| Crystal | Space group | System | lab value | Functional | Remark | ω<sub>max</sub>(Γ) [1/cm] |
|---|---|---|---|---|---|---|
| NaAlH4 | I41/a | - | highest zone-centre phonon = 1762 cm⁻¹ (Raman) | DFT (r2SCAN) | without LO-TO splitting | 1825 |
| TlAuCs<sub>2</sub>I<sub>6</sub> | P4/mmm | - | - | PET-OMat-S (machine-learned potential) | without LO-TO splitting | 157 |
| PtTiS<sub>2</sub>Se<sub>2</sub> | P2/m | - | - | rev-vdW-DF2 | without LO-TO splitting | 318 |
| TiHf<sub>2</sub>SiO<sub>8</sub> | I-4m2 | +3.6% shear strain between [110] and [001] | - | DFT-PBEsol | without LO-TO splitting | 963 |
| ZrTe<sub>2</sub> | - | atomically thin sheet | - | DFT-PBEsol | without LO-TO splitting | 218 |
| hcp Ag | - | -3.6% biaxial strain in the (0001) plane | - | PET-OMAD-S (machine-learned potential) | without LO-TO splitting | 173 |
| zinc-blende GeC | F-43m | -0.75% biaxial strain in the (110) plane | - | DFT-PBEsol | without LO-TO splitting | 674 |
| WMoS4 | - | sheet, +2% uniaxial strain in its plane, at right angles to a shortest lattice vector | - | GFN1-xTB (tight binding) | without LO-TO splitting | 428 |
| AuBr | - | atomically thin sheet, +2% biaxial strain in its plane | - | DFT-PBEsol | without LO-TO splitting | 245 |
| Ti | P6/mmm | at 8 GPa | - | DFT (r2SCAN) | without LO-TO splitting | 249 |
| ordered GaTe<sub>0.5</sub>Se<sub>0.25</sub>S<sub>0.25</sub> | Pm | - | - | MACE-MPA-0 (machine-learned potential) | without LO-TO splitting | 304 |
| Ca2FeNbO6 | Amm2 | - | - | PET-OMat-S (machine-learned potential) | without LO-TO splitting | 752 |